Simulation summary

Compound & Symmetry & System & Theory & Remark & Result & experiment \\
\hline
tetragonal MnPt2Co & I4/mmm & - & DFT-LDA & not the ground state & N(E) within ~0.2 eV of EF 1.331 states/eV per atom; mean Fermi velocity ⟨vF⟩ 2.436 10⁵ m/s; electron spin polarization in an energy window around EF 19.56 %; highest spin moment of any atom 2.827 Bohr magnetons & - \\
tetragonal Hf2RuPt3Si4 & P-4m2 & pressure: 15 GPa & DFT-LDA & - & N(E) within ~0.2 eV of EF 0.316 states/eV per atom & - \\
tetragonal Y4BiS3 & I4/mmm & - & vdW-DF3-opt1 & - & N(E) within ~0.2 eV of EF 0.430 states/eV per atom & - \\
tetragonal Ni5GaP & P4/mmm & biaxially strained by -0.8% in the (100) plane & AM05 & - & N(E) within ~0.2 eV of EF 0.183 states/eV per atom & - \\
monoclinic RuCo4Ni3 & C2/m & - & DFT (r2SCAN) & - & N(E) within ~0.2 eV of EF 1.069 states/eV per atom; electron spin polarization in an energy window around EF -65.54 %; highest spin moment of any atom 1.985 Bohr magnetons & - \\
CuAl8 & I4/mmm & +2% biaxial strain in the (001) plane & DFT-LDA & - & N(E) within ~0.2 eV of EF 0.344 states/eV per atom & - \\
tetragonal TiCo3 & I4/mmm & - & TM & - & N(E) within ~0.2 eV of EF 1.127 states/eV per atom; mean Fermi velocity ⟨vF⟩ 2.286 10⁵ m/s; electron spin polarization in an energy window around EF -68.99 %; highest spin moment of any atom 1.289 Bohr magnetons & - \\
Ta2GaC MAX phase & - & biaxially strained by -2% in the (0001) plane & GAM & - & N(E) within ~0.2 eV of EF 0.321 states/eV per atom; E(ε) − E(0) 15.15 meV atom⁻¹; average of the two in-plane principal stresses (tension taken as positive) -8.569 GPa & - \\
ZnY2Pd3 & P4/mmm & - & r2SCAN+SOC & doubtful: the k-mesh, or the interpolation on it, may be too coarse & N(E) within ~0.2 eV of EF 0.459 states/eV per atom & - \\
monoclinic ZnInGeAs3 & Cm & biaxially strained by +3% in the (001) plane & v2-sregTM & - & N(E) within ~0.2 eV of EF 0.034 states/eV per atom & - \\
orthorhombic HfTa4Mo & Amm2 & - & DFT (PBEsol) & - & N(E) within ~0.2 eV of EF 1.314 states/eV per atom & - \\
L12 Fe3Ga & - & -1.5% [111] uniaxial strain & hybrid DFT (HSE06) & - & N(E) within ~0.2 eV of EF 0.359 states/eV per atom; electron spin polarization in an energy window around EF -32.34 %; highest spin moment of any atom 2.818 Bohr magnetons & unstrained Fe3Ga (Fm-3m): ordered moment = 2.5 μB (for Fe) \\